Computed values

Within DFT-PBE, Ta3Nb2C5 in C2/m (-2.4% biaxial strain in the (001) plane) is found to have a unit-cell parameter a of 10.27 Å, a b lattice parameter of 3.090 Å, a c-axis length of 7.838 Å, a ρ_calc of 12.06 g/cc, a mean nearest-neighbor separation of 2.195 Å and a minimum first-shell coordination distance d_min of C of 2.191 Å.
A 2D slab of ordered Hf0.5Zr0.5S2 (+1.6% uniaxial strain along a shortest lattice vector) was studied in DFT-PBEsol, where its unit-cell parameter a equals 3.671 Å, its b lattice parameter equals 6.235 Å, its mean nearest-neighbor separation equals 2.531 Å, its thickness d from the bottommost to the topmost atom equals 2.877 Å, its minimum first-shell coordination distance d_min of Hf equals 2.521 Å and its longest Hf bond length in the first coordination shell equals 2.539 Å.
Within DFT-PBE, tetragonal WReO6 in P4/mmm (+3% biaxial strain in the (110) plane) is found to have a unit-cell parameter a of 3.829 Å, a c-axis length of 7.860 Å, a ρ_calc of 6.726 g/cc, a mean nearest-neighbor separation of 1.921 Å, a minimum first-shell coordination distance d_min of W of 1.914 Å and a longest W bond length in the first coordination shell of 1.991 Å.
Within rev-vdW-DF2, monoclinic ordered Sn0.625Ge0.375O in Cm (at 1 GPa) is found to have a unit-cell parameter a of 4.892 Å, a b lattice parameter of 4.664 Å, a c-axis length of 22.78 Å, a ρ_calc of 6.003 g/cc and a mean nearest-neighbor separation of 2.030 Å.
orthorhombic Si2GeO6 in C222 (+1.6% uniaxial strain along [100]) was studied in DFT-PBEsol, where its unit-cell parameter a equals 5.225 Å, its b lattice parameter equals 9.025 Å, its c-axis length equals 5.620 Å, its ρ_calc equals 2.817 g/cc, its mean nearest-neighbor separation equals 1.633 Å and its minimum first-shell coordination distance d_min of Si equals 1.619 Å.
Within DFT-PBE, Ag8Cu7Al in P3m1 (+1.5% uniaxial strain along [11-20]) is found to have a unit-cell parameter a of 2.812 Å, a c-axis length of 35.46 Å, a ρ_calc of 9.025 g/cc, a mean nearest-neighbor separation of 2.685 Å, a minimum first-shell coordination distance d_min of Al of 2.550 Å and a longest Al bond length in the first coordination shell of 2.861 Å.
trigonal CuBi2InSe5 in P3m1 was studied in PBE+D3(BJ), where its unit-cell parameter a equals 4.042 Å, its c-axis length equals 15.57 Å, its ρ_calc equals 7.471 g/cc and its mean nearest-neighbor separation equals 2.746 Å.
orthorhombic CdTiO3 in Imma was studied in DFT-PBEsol, where its unit-cell parameter a equals 5.489 Å, its b lattice parameter equals 7.558 Å, its c-axis length equals 5.297 Å, its ρ_calc equals 6.295 g/cc, its mean nearest-neighbor separation equals 2.002 Å and its minimum pair distance r_min around Cd sites equals 2.159 Å. In the lab, CdTiO3 (orthorhombic, Pnma) shows a density of 6.5 g/cm³ (298 K).
Within DFT-PBEsol, MnFeCo3Ni3 in P4mm is found to have a unit-cell parameter a of 3.483 Å, a c-axis length of 6.959 Å, a ρ_calc of 9.119 g/cc, a mean nearest-neighbor separation of 2.446 Å, a minimum first-shell coordination distance d_min of Ni of 2.451 Å and a longest Ni bond length in the first coordination shell of 2.484 Å.
Within DFT (r2SCAN), Sr2ZrSnO6 in I4/m is found to have a unit-cell parameter a of 5.742 Å, a c-axis length of 8.277 Å, a ρ_calc of 5.855 g/cc, a mean nearest-neighbor separation of 2.174 Å, a minimum first-shell coordination distance d_min of O of 2.058 Å and a longest O bond length in the first coordination shell of 2.086 Å.
Within DFT-PBEsol, orthorhombic ZrNbP in Pnma is found to have a unit-cell parameter a of 6.829 Å, a b lattice parameter of 3.540 Å, a c-axis length of 8.241 Å, a ρ_calc of 7.171 g/cc, a mean nearest-neighbor separation of 2.583 Å and a minimum first-shell coordination distance d_min of Nb of 2.527 Å. In the lab, ZrNbP (Pnma) shows a = 6.886, b = 3.571, c = 8.337 Å (diffraction, on the paper's own axes).
Within DFT-PBEsol, orthorhombic W2CoB2 in Immm (+1% uniaxial strain along [100]) is found to have a unit-cell parameter a of 3.195 Å, a b lattice parameter of 4.515 Å, a c-axis length of 7.027 Å, a ρ_calc of 14.68 g/cc, a mean nearest-neighbor separation of 2.098 Å and a minimum first-shell coordination distance d_min of B of 1.878 Å. In the lab, W2CoB2 (Immm) shows a = 3.177 Å (quoted experimental cell, on the paper's own axes).
Within PBE+U, monoclinic CsTiV2O7 in P2/c is found to have a unit-cell parameter a of 9.014 Å, a b lattice parameter of 4.979 Å, a c-axis length of 7.131 Å and a ∠(a, c) of the conventional cell of 100.4 deg.
monoclinic Cu2CdHfO4 in C2/m (+3% biaxial strain in the (001) plane) was studied in DFT-PBE, where its unit-cell parameter a equals 12.19 Å, its b lattice parameter equals 3.407 Å, its c-axis length equals 5.958 Å, its ρ_calc equals 6.698 g/cc, its mean nearest-neighbor separation equals 1.957 Å and its minimum first-shell coordination distance d_min of Hf equals 2.086 Å.
hexagonal Ni2Si in P-62m (at 5 GPa) was studied in DFT-PBEsol, where its unit-cell parameter a equals 6.356 Å, its c-axis length equals 2.684 Å, its ρ_calc equals 7.716 g/cc, its mean nearest-neighbor separation equals 2.307 Å and its d_avg (Ni site to first-shell neighbours) equals 2.422 Å. When Ni2Si (Pnma) at ambient pressure is measured, the density is 7.2 g/cm³ (290 K).
Within DFT-PBEsol, LiCaAlF6 in P-31c (-1.5% biaxial strain in the (0001) plane) is found to have a unit-cell parameter a of 4.928 Å, a c-axis length of 9.778 Å, a ρ_calc of 3.035 g/cc, a mean nearest-neighbor separation of 1.881 Å, a minimum first-shell coordination distance d_min of Li of 1.977 Å and a longest Li bond length in the first coordination shell of 1.977 Å. In the lab, unstrained LiCaAlF6 (P-31c) shows a = 5, c = 9.65 Å (single crystal). In the lab, unstrained LiCaAlF6 (trigonal, P-31c) shows a density of 2.99 g/cm³ (300 K).
trigonal MgGeN2 in P3m1 (+0.8% uniaxial strain along [0001]) was studied in DFT-PBE, where its unit-cell parameter a equals 3.240 Å, its c-axis length equals 5.461 Å, its ρ_calc equals 4.179 g/cc, its mean nearest-neighbor separation equals 1.900 Å and its average Poisson strain equals -0.143 %. Experimentally, unstrained MgGeN2 (Pna21) has a density of 4.41 g/cm³ (X-ray density, X-ray powder diffraction).
Within DFT-PBE, tetragonal SnSc2Te4 in I-4m2 (at 4 GPa) is found to have a unit-cell parameter a of 5.906 Å, a c-axis length of 11.69 Å, a ρ_calc of 5.858 g/cc, a mean nearest-neighbor separation of 2.878 Å and a Sc-site bond length averaged over the 6 nearest neighbours of 2.924 Å.
monoclinic ZrPdTe4 in P2/m was studied in rev-vdW-DF2, where its unit-cell parameter a equals 6.313 Å, its b lattice parameter equals 4.009 Å, its c-axis length equals 6.542 Å, its ρ_calc equals 7.106 g/cc, its mean nearest-neighbor separation equals 2.801 Å and its ∠(a, c) of the conventional cell equals 92.50 deg.
cubic SrZrO3 was studied in DFT-PBEsol, where its unit-cell parameter a equals 4.130 Å, its ρ_calc equals 5.346 g/cc and its mean nearest-neighbor separation equals 2.236 Å. Measurements on it find a = 4.154 Å (cubic perovskite) and a density of 5.48 g/cm³ (cubic, theoretical density).
Within DFT-PBE, Zr2HfTaGe4 in Pmmm is found to have a unit-cell parameter a of 3.896 Å, a b lattice parameter of 4.974 Å, a c-axis length of 7.682 Å, a ρ_calc of 9.286 g/cc, a mean nearest-neighbor separation of 2.726 Å and a minimum first-shell coordination distance d_min of Zr of 2.727 Å.
tetragonal La2ReO5 in I4/m was studied in DFT-PBEsol, where its unit-cell parameter a equals 8.893 Å, its c-axis length equals 5.961 Å, its ρ_calc equals 7.665 g/cc, its mean nearest-neighbor separation equals 2.103 Å, its minimum first-shell coordination distance d_min of O equals 1.931 Å and its longest O bond length in the first coordination shell equals 2.392 Å.
Within DFT-PBEsol, tetragonal BaTi2Sb2S in P4/mmm is found to have a unit-cell parameter a of 4.681 Å, a c-axis length of 6.507 Å, a ρ_calc of 5.924 g/cc and a mean nearest-neighbor separation of 2.677 Å.
Within PBE+D3(BJ), trigonal Se (at 1 GPa) is found to have a unit-cell parameter a of 3.965 Å, a c-axis length of 5.143 Å, a ρ_calc of 5.619 g/cc, a mean nearest-neighbor separation of 2.453 Å and a minimum pair distance r_min around Se sites of 2.453 Å. Measurements on Se (P3121) at ambient pressure find a = 4.36, c = 4.95 Å (298 K, crystalline). Measurements on Se (hexagonal (metallic), P3121) at ambient pressure find a density of 4.79 g/cm³.
tetragonal Y2CoAl8 in P4/mmm (at 10 GPa) was studied in DFT-PBE, where its unit-cell parameter a equals 4.084 Å, its c-axis length equals 10.83 Å, its ρ_calc equals 4.161 g/cc, its mean nearest-neighbor separation equals 2.668 Å, its minimum first-shell coordination distance d_min of Al equals 2.404 Å and its longest Al bond length in the first coordination shell equals 2.920 Å.
Within DFT-PBE, a 2D slab of YCI is found to have a unit-cell parameter a of 3.912 Å, a b lattice parameter of 7.331 Å, a mean nearest-neighbor separation of 2.259 Å, a thickness d from the bottommost to the topmost atom of 6.949 Å, a minimum first-shell coordination distance d_min of C of 1.326 Å and a longest C bond length in the first coordination shell of 1.326 Å.
MnP-type NiSi in Pnma (+0.8% biaxial strain in the (001) plane) was studied in DFT-PBE, where its unit-cell parameter a equals 5.231 Å, its b lattice parameter equals 3.377 Å, its c-axis length equals 5.576 Å, its ρ_calc equals 5.851 g/cc, its mean nearest-neighbor separation equals 2.294 Å and its minimum first-shell coordination distance d_min of Ni equals 2.294 Å. When NiSi (orthorhombic Pnma) is measured, a = 5.186, b = 3.331 Å (Pnma setting, powder XRD, on the paper's own axes). When unstrained NiSi (B31 (MnP type), Pnma) is measured, the density is 5.86 g/cm³.
Within DFT-PBEsol, rock-salt ScN in Fm-3m is found to have a unit-cell parameter a of 4.465 Å, a ρ_calc of 4.400 g/cc, a mean nearest-neighbor separation of 2.233 Å, a minimum first-shell coordination distance d_min of N of 2.233 Å and a longest N bond length in the first coordination shell of 2.233 Å. As measured, ScN (Fm-3m) has a = 4.496 Å (face-centred cubic) and a density of 4.2 g/cm³.
Within PBE+U, tetragonal Ag2Cr2MnO7 in P-42_1m is found to have a unit-cell parameter a of 8.468 Å and a c-axis length of 5.191 Å.
Zr2TiMoSi8 in P2 was studied in DFT-PBE, where its unit-cell parameter a equals 6.082 Å, its b lattice parameter equals 4.916 Å, its c-axis length equals 6.103 Å, its ρ_calc equals 5.017 g/cc, its mean nearest-neighbor separation equals 2.564 Å and its ∠(a, c) of the conventional cell equals 92.07 deg.
Within DFT-PBEsol, monoclinic NaInI2O6 in Pc (+0.75% biaxial strain in the (001) plane) is found to have a unit-cell parameter a of 6.006 Å, a b lattice parameter of 11.32 Å, a c-axis length of 8.747 Å, a ρ_calc of 3.742 g/cc, a mean nearest-neighbor separation of 1.924 Å and a minimum first-shell coordination distance d_min of In of 1.940 Å.
Within DFT (LDA), trigonal MgCd2Zn3O6 in P3m1 (+1% biaxial strain in the (0001) plane) is found to have a unit-cell parameter a of 3.304 Å, a c-axis length of 16.09 Å, a ρ_calc of 5.908 g/cc, a mean nearest-neighbor separation of 1.968 Å, a longest O bond length in the first coordination shell of 2.173 Å and an out-of-plane strain normal to (0001) of -1.022 %.